{"formula": "CuPtCl4", "sg": "#15", "xc": "r²SCAN+rVV10", "volume [Å³/atom]": 23.1}
{"formula": "Y2Pd2Ga", "sg": "#71", "xc": "DFT (r2SCAN)", "volume [Å³/atom]": 20.7}
{"formula": "K2CuGa3Se6", "sg": "#15", "xc": "r²SCAN+rVV10", "volume [Å³/atom]": 25.8, "observed": "volume 26.18 Å³/atom (293 K, diffraction)"}
{"formula": "LuPdAs", "sg": "#189", "xc": "DFT (r2SCAN)", "volume [Å³/atom]": 18.4}
{"formula": "aluminium tantalate (AlTaO4)", "sg": "#30", "xc": "DFT (r2SCAN)", "volume [Å³/atom]": 10.1, "observed": "AlTaO4 (C2/m): volume 11.73 Å³/atom (diffraction)"}
{"formula": "NiPdGe2", "sg": "#26", "xc": "DFT (r2SCAN)", "volume [Å³/atom]": 14.7}
{"formula": "La4InC", "sg": "#63", "xc": "DFT (r2SCAN)", "volume [Å³/atom]": 30.7}
{"formula": "CaMn2Al10", "sg": "#63", "xc": "DFT (r2SCAN)", "volume [Å³/atom]": 16.4}